{"formula": "monoclinic SSe₂Sn₄Te", "sg": "P2/m, no. 10", "xc": "DFT-PBEsol", "E_f [eV per atom]": -0.39}
{"formula": "wurtzite zinc sulfide", "case": "+2% biaxial strain in the (10-10) plane", "xc": "DFT-r2SCAN", "average volume per atom [Å3/atom]": 20.0, "expt.": "unstrained ZnS (P63mc): volume = 19.81 Å³/atom (diffraction)"}
{"formula": "monoclinic Ga₄O₈Si", "sg": "C2/m, no. 12", "xc": "DFT-r2SCAN", "E_f [eV per atom]": -2.24}
{"formula": "wurtzite ZnSe", "sg": "P63mc", "case": "+0.5% uniaxial strain along [11-20]", "xc": "PBEsol+U", "min. optical phonon freq. at Γ (imag. as negative) [1/cm]": 51.64, "orientationally averaged electronic relative permittivity ε_r,∞": 7.053, "long-wavelength index of refraction (isotropic average)": 2.656, "expt.": "unstrained ZnSe (F-43m): electronic permittivity = 6.1 (300 K), refractive index = 2.4 (at 2500 nm)"}
{"formula": "Pt2CdZn", "sg": "P4/mmm", "xc": "DFT-r2SCAN", "average volume per atom [Å3/atom]": 15.5, "expt.": "volume = 15.22 Å³/atom (diffraction)"}
{"formula": "tetragonal indium gallium aluminum antimonide In₃Ga₂AlSb₆", "sg": "P4̄m2, no. 115", "xc": "PET-OMat-S (machine-learned potential)", "average volume per atom [Å3/atom]": 33.2}
{"formula": "tetragonal magnesium cadmium zinc telluride Mg₂CdZnTe₄", "sg": "P4̄2m, no. 111", "xc": "DFT-r2SCAN", "min. optical phonon freq. at Γ (imag. as negative) [1/cm]": 44.35, "orientationally averaged electronic relative permittivity ε_r,∞": 6.171, "long-wavelength index of refraction (isotropic average)": 2.484, "signed birefringence (n_ε − n_ω)": -0.029}
{"formula": "PdAlTe4", "sg": "C2/m", "xc": "DFT-r2SCAN", "D(E) averaged from about 0.2 eV below to about 0.2 eV above E_F [states/eV per atom]": 0.443}
{"formula": "monoclinic BrOSr", "sg": "C2/m, no. 12", "case": "at 6 GPa", "xc": "rVV10", "min. optical phonon freq. at Γ (imag. as negative) [1/cm]": 89.24}
{"formula": "trigonal titanium tin oxide TiSn₂O₆", "sg": "P3̄1m, no. 162", "case": "on the lattice of ZrSn2O6", "xc": "DFT-PBEsol", "remark": "doubtful: two programs disagree under PBEsol", "min. optical phonon freq. at Γ (imag. as negative) [1/cm]": -29.52}
{"formula": "tetragonal BeTe (beryllium telluride)", "sg": "P4₂/mnm, no. 136", "case": "at 1 GPa", "xc": "DFT-PBEsol", "calculated smallest valence-to-conduction band gap at the same k-point [eV]": 2.090, "expt.": "BeTe (F-43m) at ambient pressure: smallest direct gap = 4.1 eV (298 K)"}
{"formula": "tetragonal manganese gold sulfide MnAu₃S₄", "sg": "I4̄2m, no. 121", "xc": "DFT-PBEsol", "D(E) averaged from about 0.4 eV below to about 0.4 eV above E_F [states/eV per atom]": 0.517, "spin polarization around the Fermi energy [%]": 40.11, "highest zone-center phonon frequency of the computed cell [1/cm]": 383.0, "highest spin magnetic moment among all atomic sites [μ_B]": 2.135}